{"compound": "magnesium platinum boride (Mg2Pt4B)", "space_group": "Cmmm, #65", "system": "-3% biaxial strain parallel to (001), zero out-of-plane strain", "method": "HSE06 hybrid DFT", "theoretical band gap [eV]": 0.00}
{"compound": "PtHf4Se5Te5", "space_group": "P3m1, #156", "method": "r²SCAN+rVV10", "mean atomic volume [Å^3/atom]": 27.3}
{"compound": "AgAlS2", "space_group": "R-3m", "method": "HSE06 hybrid DFT", "theoretical minimum direct energy gap [eV]": 3.203, "directionally averaged hole effective mass (harmonic mean) [m_0]": 0.624, "experiment": "AgAlS2 (I-42d): band gap = 3.13 eV (single crystal, room-temperature gap)"}
{"compound": "La-Ru-Zn compound LaRuZn4", "space_group": "F-43m, #216", "method": "OFR2", "formation enthalpy [eV/atom]": -0.19}
{"compound": "Nb-Mo-Ru compound Nb3MoRu2", "space_group": "P4/mmm, #123", "system": "+1.5% [001] uniaxial strain, lateral dimensions fixed", "method": "r2SCAN meta-GGA", "power reflection coefficient at 589 nm [%]": 64.21, "index of refraction at 589 nm": 4.394, "extinction coefficient at 589 nm": 4.473, "index of refraction at 193 nm": 0.952, "extinction coefficient at 193 nm": 3.093}
{"compound": "C", "space_group": "R-3m, #166", "method": "vdW-DF3-opt1", "mean atomic volume [Å^3/atom]": 8.9, "experiment": "C (Fd-3m): volume = 5.67 Å³/atom (303 K, diffraction)"}
{"compound": "Mg-Au-Ag compound MgAu5Ag2", "space_group": "I4/mmm, #139", "method": "r2SCAN meta-GGA", "formation enthalpy [eV/atom]": -0.25}
{"compound": "Mn2N", "space_group": "Pbcn", "system": "spins alternating (100) planes", "method": "DFT (PBEsol)", "density ρ [g/cc]": 7.772, "nearest-neighbor distance averaged over all atoms [Å]": 1.857, "experiment": "Mn2N (phase not stated): density = 6.51 g/cm³ (X-ray)"}
{"compound": "strontium tantalum niobium oxide (Sr2TaNbO7)", "space_group": "Amm2, #38", "method": "HSE06 hybrid DFT", "theoretical minimum direct energy gap [eV]": 4.051}
{"compound": "Ru4Zr2TiGe2Si2", "space_group": "Immm, #71", "method": "PET-OMAD-S (machine-learned potential)", "Voigt–Reuss–Hill shear modulus [GPa]": 73.40, "Hill Young's modulus EH [GPa]": 194.5, "Poisson's ratio from the Hill-averaged bulk and shear moduli": 0.325, "vL (polycrystal) [km/s]": 5.893, "polycrystalline transverse sound velocity [km/s]": 3.001, "θD from elastic constants [K]": 401.7}
{"compound": "Ta5Mn3", "space_group": "P4/mmm", "method": "DFT (PBEsol)", "formation enthalpy [eV/atom]": -0.20}
{"compound": "HfTaCN", "space_group": "P3m1", "method": "r2SCAN meta-GGA", "near-Fermi-level density of states (DOS, window half-width ≈ 0.2 eV) [states/eV per atom]": 0.431}
{"compound": "ordered Sn1.5Si1.5N4", "space_group": "C2, #5", "method": "r2SCAN meta-GGA", "remark": "doubtful", "directionally averaged hole effective mass (harmonic mean) [m_0]": 1.531}
{"compound": "OsLiCs2C6N6", "space_group": "Fm-3m, #225", "method": "DFT-LDA", "remark": "doubtful: the smearing may have much effect on the result", "near-Fermi-level density of states (DOS, window half-width ≈ 0.4 eV) [states/eV per atom]": 0.438, "maximum site-projected spin moment [μB]": 0.000}
{"compound": "Ir-Cu-Ni compound Ir4CuNi3", "space_group": "Fmm2, #42", "method": "DFT (PBEsol)", "near-Fermi-level density of states (DOS, window half-width ≈ 0.2 eV) [states/eV per atom]": 1.253}
{"compound": "NbRh2Zn", "space_group": "I4/mmm", "system": "+5.4% shear strain between [001] and [110]", "method": "PBEsol+DMFT", "long-time d-shell moment in the paramagnet (maximum over sites) [μB]": 0.031, "largest instantaneous d-shell magnetic moment [μB]": 1.702, "quasiparticle mass enhancement 1/Z": 1.109}